Simulation summary

K$_2$TlBiCl$_6$ in Fm-3m, no. 225 by HSE06@PBE => calculated electronic band gap 2.35 eV
ordered Sn$_{0.5}$Si$_{0.5}$C in P-4m2, no. 115, under biaxial strain of -0.5% in the (100) plane by GGA-PBEsol => calculated electronic band gap 1.02 eV
2H-CuGaO2 in P63/mmc by GW (G₀W₀@PBE) => calculated electronic band gap 2.16 eV; vs experiment: CuGaO2 (Pna21): band gap = 1.47 eV (powder, diffuse reflectance absorption edge)
cubic perovskite AlBiO3 in Pm-3m by GGA-PBE => calculated electronic band gap 1.52 eV
Nb2CN in P3m1, +3% biaxial strain in the (0001) plane by GGA-PBEsol => calculated electronic band gap 0.00 eV
In3GaP3Sb in Pmm2 by GGA-PBE => calculated electronic band gap 0.00 eV
elpasolite Cs$_2$NaInCl$_6$, under biaxial strain of -1.6% in the (001) plane by GGA-PBEsol => calculated electronic band gap 3.11 eV; vs experiment: unstrained Cs2NaInCl6 (Fm-3m): optical gap = 4.9 eV (powder, UV-vis absorption)
SrAg$_5$ in P6/mmm, no. 191 by rSCAN => calculated electronic band gap 0.00 eV
BaTiO3 in Amm2 by PBE0 => calculated electronic band gap 4.35 eV; vs experiment: BaTiO3 (P4mm): band gap = 3.2 eV (undoped)
ordered SnS$_{1.25}$Se$_{0.75}$ in Cm, no. 8 by HSEsol => calculated electronic band gap 1.27 eV; vs experiment: SnS1.25Se0.75 (alloy, P-3m1): optical gap = 1.71 eV (300 K, piezoreflectance)
SnSTe in P-3m1, no. 164 by r2SCAN+rVV10 => calculated electronic band gap 0.00 eV
Mn3FeGe4 in R3, at 2 GPa by GGA-PBEsol => calculated electronic band gap 0.00 eV